First-principles data

formula, space group, case, method, result, observed
zincite (zinc monoxide), -, temperature: 300, Boltzmann equation in r2SCAN, "mean lattice thermal conductivity at 300 K by the Boltzmann equation in r2SCAN 47.95 W/(m K); lattice thermal conductivity in its worst direction at 300 K by the Boltzmann equation in r2SCAN 45.41 W/(m K); ratio of the best direction's lattice thermal conductivity to the worst's at 300 K by the Boltzmann equation in r2SCAN 1.17; mean width of the phonons, as a share of their frequency, at 300 K by the Boltzmann equation in r2SCAN 0.78 %; share of the lattice thermal conductivity that is tunnelling between modes at 300 K by the Boltzmann equation in r2SCAN 0.20 %", "thermal conductivity 54 W/(m K) (300 K, handbook value)"
MgZnO2, No. 33, temperature: 300, r²SCAN, lattice thermal conductivity along c at 300 K by the Boltzmann equation in r2SCAN 28.62 W/(m K), -
Y4CoSc3W4O24, No. 9, -, r2SCAN+rVV10, bulk modulus 175 GPa, -
MoO2F, No. 176, -, r2SCAN+U, shear modulus 25 GPa; Young's modulus 57 GPa, -